wurtzite CdTe (pressure: 2 GPa) was studied in Stillinger-Weber (force field) (remark: without LO-TO splitting), where its top optical phonon equals 179 cm⁻¹. When CdTe (F-43m) at ambient pressure is measured, the highest zone-centre phonon is 141 cm⁻¹ (Raman scattering).
Within PET-OMat-S (machine-learned potential), TaWNb2C4 (Cm) (remark: without LO-TO splitting) is found to have a top optical phonon of 600 cm⁻¹.
Within PBEsol, InZnPt (F-43m) (remark: without LO-TO splitting) is found to have a top optical phonon of 162 cm⁻¹.
Within r2SCAN, Sn2Ge4SiC (Fmm2) (+1.6% uniaxial strain along [001]) (remark: without LO-TO splitting) is found to have a top optical phonon of 546 cm⁻¹.
Within r2SCAN, VPd7 (I4/mmm) (+1% uniaxial strain along [110]) (remark: without LO-TO splitting) is found to have a top optical phonon of 229 cm⁻¹.
AgPd6Pt (Fm-3m) was studied in PBEsol (remark: without LO-TO splitting), where its top optical phonon equals 235 cm⁻¹.
Within PBEsol, SnPbZnMgS4 (P2/m) ([010] axis strained by +2.4%, remaining dimensions unchanged) (remark: without LO-TO splitting) is found to have a top optical phonon of 253 cm⁻¹.
Within PET-OMat-S+D3(BJ) (machine-learned potential), S (P3221) (uniaxial strain ε = -0.75% along [0001]) (remark: doubtful: it relaxed to a cell whose proportions differ from the given one's by over 8%; without LO-TO splitting) is found to have a top optical phonon of 496 cm⁻¹. As measured, unstrained S (orthorhombic (rhombic), Fddd) has a highest zone-centre phonon of 473 cm⁻¹ (polycrystal, 300 K, Raman-active Ag internal mode, Raman scattering).
Within PBEsol+D3(BJ), SiP (R-3m) (at 3 GPa) (remark: without LO-TO splitting) is found to have a top optical phonon of 565 cm⁻¹. In experiments on SiP (Cmc21) at ambient pressure, the highest zone-centre phonon is 554 cm⁻¹ (polarised Raman).
SrBaS2O6 (R-3) was studied in r²SCAN+D4 (remark: without LO-TO splitting), where its top optical phonon equals 967 cm⁻¹.
V2YGe2 (I4/mmm) was studied in LDA (remark: without LO-TO splitting), where its top optical phonon equals 307 cm⁻¹.
Within PET-OMAD-S (machine-learned potential), Mg6IrRh2Cu3 (C2/m) (remark: without LO-TO splitting) is found to have a top optical phonon of 338 cm⁻¹.
Within PET-MAD-S 1.6 (machine-learned potential), GaIn4N3As2 (R3m) (remark: without LO-TO splitting) is found to have a top optical phonon of 551 cm⁻¹.
Within MACE-MPA-0 (machine-learned potential), AlZnPdRh (P4mm) (pressure: 6 GPa) (remark: without LO-TO splitting) is found to have a top optical phonon of 317 cm⁻¹.
Within rigid-ion Morse (force field), GdScO3 (Pnma) (-3% uniaxial strain along [001]) (remark: without LO-TO splitting) is found to have a top optical phonon of 747 cm⁻¹. In the lab, unstrained GdScO3 (Pnma) shows a highest zone-centre phonon of 669 cm⁻¹ (single crystal, polarized Raman scattering at room temperature).
Zr3SrBa2O9 (P3m1) was studied in PBEsol (remark: without LO-TO splitting), where its top optical phonon equals 800 cm⁻¹.
BiLi4Cs2Sb (Pmm2) was studied in MACE-MPA-0 (machine-learned potential) (remark: without LO-TO splitting), where its top optical phonon equals 373 cm⁻¹.
Within PBEsol, InZn2AgSe4 (I-42m) ((001) plane strained biaxially by -3%) (remark: without LO-TO splitting) is found to have a top optical phonon of 225 cm⁻¹.
Within HSE06, LaFeGe3 (I4mm) (-2.25% biaxial strain in the (001) plane) (remark: without LO-TO splitting) is found to have a top optical phonon of 329 cm⁻¹.
Within PET-MAD-S 1.6 (machine-learned potential), ordered GaP0.8Sb0.2 (Imm2) ((100) plane strained biaxially by +1%) (remark: without LO-TO splitting) is found to have a top optical phonon of 366 cm⁻¹.
Within PBEsol, AlIn3NP3 (Cm) ([001], [010] shear strain component = +1.8%) (remark: without LO-TO splitting) is found to have a top optical phonon of 478 cm⁻¹.
Within PBEsol, CdCu2GeSSe3 (Cm) (pressure: 1 GPa) (remark: without LO-TO splitting) is found to have a top optical phonon of 341 cm⁻¹.
ordered Ta3Te1.5S0.5 (Amm2) ([010] axis strained by -3%, remaining dimensions unchanged) was studied in rVV10 (remark: without LO-TO splitting), where its top optical phonon equals 282 cm⁻¹.
TaO (R-3m) (on the lattice of VO) was studied in HSE06 (remark: without LO-TO splitting), where its top optical phonon equals 746 cm⁻¹.